{"compound": "sillimanite (Al2SiO5)", "system": "(100) plane strained biaxially by +3%, remaining dimensions unchanged", "method": "rigid-ion Morse (force field)", "strain energy per atom [meV/atom]": 24.41, "mean biaxial stress (tension positive) [GPa]": 12.18}
{"compound": "beta-Mn2V2O7", "space_group": "C2/m", "system": "+3% biaxial strain in the (100) plane", "method": "DFT-PBE", "atomic volume [Å³ per atom]": 13.0, "observed": "unstrained Mn2V2O7 (C2/m): volume 12.85 Å³/atom (diffraction)"}
{"compound": "BaSrCa2Ti4O12", "space_group": "I4/mmm", "method": "DFT-r2SCAN", "atomic volume [Å³ per atom]": 11.9}
{"compound": "MoCrO6", "space_group": "No. 38", "method": "DFT-r2SCAN", "electron band mass [m₀]": 0.96}
{"compound": "GaScNAs", "space_group": "No. 156", "system": "with the lattice vectors of GaAlNAs", "method": "DFT-PBEsol", "average nearest-neighbour interatomic distance [Å]": 2.055, "average of the 3 shortest interatomic distances from the Sc site [Å]": 2.057}
{"compound": "SnGe2S3", "space_group": "No. 139", "method": "DFT-PBE", "remark": "without LO-TO splitting", "highest phonon wavenumber at q = 0 (without LO–TO splitting) [cm⁻¹]": 216}
{"compound": "Fe2CoPt5Ni2", "space_group": "No. 99", "method": "DFT (LDA)", "computed band gap E_g [eV]": 0.00}
{"compound": "MgNi2O3", "space_group": "No. 164", "method": "WC", "hole effective mass m_h* harmonically averaged over directions [m₀]": 1.389, "highest spin moment of any atom [Bohr magnetons]": 1.541}
{"compound": "Mn2SeTe", "space_group": "P-6m2", "method": "PET-OMat-S (machine-learned potential)", "Voigt–Reuss–Hill shear modulus [GPa]": 21.05, "Hill Young's modulus E_H [GPa]": 51.52, "elastic modulus C11 [GPa]": 58.70, "elastic modulus C12 [GPa]": 16.31, "elastic modulus C13 [GPa]": 17.74, "elastic modulus C33 [GPa]": 58.88}
{"compound": "MnNiSe2", "space_group": "P-3m1", "system": "on the lattice of FeNiSe2", "method": "PBE+SOC", "D(E) averaged from about 0.2 eV below to about 0.2 eV above E_F [states/eV per atom]": 0.618, "average Fermi velocity [10⁵ m/s]": 2.939, "highest spin moment of any atom [Bohr magnetons]": 2.896}
{"compound": "In3SbSe6", "system": "two-dimensional crystal", "method": "HSE03", "remark": "doubtful", "EA [eV]": 5.41}
{"compound": "SnSSe", "space_group": "No. 7", "method": "PBE+D3", "remark": "doubtful: it relaxed to a cell whose proportions differ from the given one's by over 8%", "computed band gap E_g [eV]": 1.17, "observed": "SnSSe (alloy, P-3m1): band gap 1.59 eV (nanostructure, diffuse reflectance)"}
{"compound": "ordered PbHf0.5Ti0.5O3", "space_group": "No. 225", "method": "MACE-MPA-0 (machine-learned potential)", "lowest q = 0 optical phonon frequency ν_opt (minus sign if imaginary) [cm⁻¹]": -122.4}
{"compound": "Zn3O4", "space_group": "No. 227", "method": "RPBE", "atomic volume [Å³ per atom]": 11.6}
{"compound": "Mo7CrN8", "space_group": "No. 156", "method": "SevenNet-l3i5 (machine-learned potential)", "atomic volume [Å³ per atom]": 10.0}
{"compound": "cesium bismuthide (Cs3Bi)", "space_group": "No. 225", "method": "DFT-PBEsol", "computed band gap E_g [eV]": 0.38, "observed": "band gap 0.55 eV (β)"}
{"compound": "Sr2TiVO6", "space_group": "P4/mmm", "method": "DFT (LDA)", "total magnetic moment per atom [μ_B/atom]": 0.05}
{"compound": "rock-salt cesium fluoride", "space_group": "No. 225", "system": "external pressure of 3 GPa", "method": "WC", "electron band mass [m₀]": 0.58}
{"compound": "ordered In0.75Ga0.25Se0.75S0.25", "space_group": "No. 156", "system": "ε_biax = -2.4% in the (0001) plane", "method": "PBE+D3(BJ)", "strain along the (0001) plane normal [%]": 1.625}
{"compound": "YSc2InN4", "space_group": "I4/mmm", "system": "+4.5% shear strain between [110] and [001]", "method": "PET-MAD-S 1.6+D3(BJ) (machine-learned potential)", "remark": "without LO-TO splitting", "highest phonon wavenumber at q = 0 (without LO–TO splitting) [cm⁻¹]": 539}
{"compound": "L10 PtFe", "method": "DFT-PBEsol", "D(E) averaged from about 0.2 eV below to about 0.2 eV above E_F [states/eV per atom]": 0.678, "average Fermi velocity [10⁵ m/s]": 4.981, "spin polarization near the Fermi level [%]": -40.68, "highest spin moment of any atom [Bohr magnetons]": 2.964, "observed": "ordered moment 2.8 μB (for Fe, by neutron diffraction, on a bulk sample)"}
{"compound": "ordered CsGeCl1.5Br1.5", "space_group": "No. 8", "system": "external pressure of 2 GPa", "method": "r²SCAN+D3(BJ)", "computed band gap E_g [eV]": 0.34}
{"compound": "Tl3NbSe4", "space_group": "I-43m", "method": "DFT-PBEsol", "remark": "without LO-TO splitting", "highest phonon wavenumber at q = 0 (without LO–TO splitting) [cm⁻¹]": 313}
{"compound": "SnSi2O6", "space_group": "No. 5", "system": "with the lattice vectors of GeSi2O6", "method": "DFT-r2SCAN", "computed band gap E_g [eV]": 4.13}